Calculated properties

rigid-ion Morse (force field) run on LiNbO3-type MgO₃Ti finished: Hill-averaged shear modulus GH = 103.7 GPa, aggregate Young's modulus Y (VRH) = 264.3 GPa, elastic stiffness coefficient c11 = 344.7 GPa, elastic stiffness coefficient c12 = 127.0 GPa, elastic stiffness coefficient c13 = 119.3 GPa, elastic stiffness coefficient c33 = 333.1 GPa
AM05 run on HP2-SiS2 in P21/c (remark: doubtful: it includes the strain energy of another functional's geometry) finished: enthalpy of formation = -0.62 eV per atom [expt.: SiS2 (Ibam): formation enthalpy = -250 kJ/mol (298 K, thermochemical tables)]